formula  space group  system  functional  remark  result  experimental value
Be3ZnO4  Amm2  +2.25% uniaxial strain along [010]  DFT-PBE  -  mean electron mass 0.46 m_e  -
pyrochlore In₂Ge₂O₇  -  (110) biaxial strain, ε_∥ = +1%, ε_⊥ = 0  PBEsol0  -  calculated band gap 3.52 eV  unstrained In2Ge2O7 (C2/m): band gap = 4.43 eV
Al₃NAs₂  I4̄m2  -  PBE+D3(BJ)  -  volume 17.7 Å³/atom  -
LaNi₂Ge₂  I4/mmm  uniaxial [001] strain of -0.5%  DFT-PBEsol  -  mean transverse strain 0.162 %  -
Cu₃NbSe₃S  R3m  biaxially strained by -1% in the (112̄0) plane  DFT-r2SCAN  -  calculated band gap 1.53 eV  -
ZrTiSe₄  P4̄m2  pressure: 4.5 GPa  DFT-PBEsol  -  calculated band gap 0.00 eV  -
NbZrCrN₃  I4mm  biaxially strained by +0.5% in the (001) plane  DFT-PBE  doubtful: differences from other cells or methods may come from unequal k-meshes, smearings or other settings  largest spin moment on one atom 2.199 μB  -
CaAu2ZrSn2  R3m  -  DFT-PBE  -  lattice constant a 4.678 Å; lattice constant c 23.27 Å; density 8.614 g/cm³; mean distance to the nearest neighbour 2.818 Å  -
YBaCuFeO₅  P4mm  -  DFT-PBEsol  -  calculated band gap 0.00 eV  -
Pt7NiGe2Si6  Pm  +0.8% uniaxial strain along [100]  DFT-PBE  -  density of states within about 0.4 eV of the Fermi level 0.263 states/eV per atom  -
MnCuCd2  P4/mmm  +2.4% biaxial strain in the (001) plane, other dimensions held  DFT-PBE  -  net moment 0.96 μB/atom  -
zinc-blende GaN  -  under uniaxial strain of +2.4% in the [001] direction, other dimensions fixed  DFT-PBE  -  calculated band gap 1.35 eV  unstrained GaN (zincblende, F-43m): band gap = 3.3 eV (0 K, direct)
NaCl-type CdS  -  -  PBE+D3(BJ)  -  density 6.049 g/cm³; mean distance to the nearest neighbour 2.707 Å; lattice constant a 5.414 Å; shortest distance from Cd to another atom 2.707 Å  a = 5.464 Å (powder); CdS (wurtzite, zincblende): density = 4.82 g/cm³ (300 K)
half-Heusler HfPtGe  F4̄3m  -  GW (G0W0@PBE)  -  calculated smallest direct gap 1.709 eV  -
LaBi₂AlO₆  R3  -  DFT-PBEsol  -  mean electron mass 0.83 m_e  -
Cr₆PAs₃  Cmc2₁  -  DFT-PBE  -  largest spin moment on one atom 2.450 μB  -